Computed values

orthorhombic Cd₃Se₂Te₃Zn₂ (Imm2), (010) plane strained biaxially by -2% / HSE06 / volume: 29.4 Å³ per atom
CdTe / PBEsol / volume: 34.2 Å³ per atom [experiment: volume = 34.01 Å³/atom (diffraction)]
tetragonal In₂KNaSi₂ (P4mm) / HSE06 (remark: doubtful) / near-Fermi-level density of states (DOS, window half-width ≈ 0.2 eV): 0.124 states/eV per atom
tetragonal Cu₂Ti₃ (I4/mmm), at a pressure of 4 GPa / PET-OMAD-S (machine-learned potential) / lowest q = 0 optical phonon frequency ν_opt (minus sign if imaginary): 154.3 cm⁻¹
rhombohedral Au₃SiSr₂ (R3̄m) / PBEsol / formation energy from the elements: -0.55 eV atom⁻¹
tetragonal Nb₂S (P4/nmm), under uniaxial strain of +1% in the [110] direction / PBEsol+DMFT / highest long-lived on-site d-electron moment in the paramagnetic (PM) phase: 0.124 Bohr magnetons / largest instantaneous d-shell moment m_inst: 1.710 Bohr magnetons / quasiparticle mass renormalisation: 1.109
Sc2RuZn2 (I4/mmm) / PET-OMat-S (machine-learned potential) / lowest q = 0 optical phonon frequency ν_opt (minus sign if imaginary): 107.3 cm⁻¹
SrPbSO6 (P312) / HSE06 (remark: doubtful: it includes the strain energy of another functional's geometry) / formation energy from the elements: -1.29 eV atom⁻¹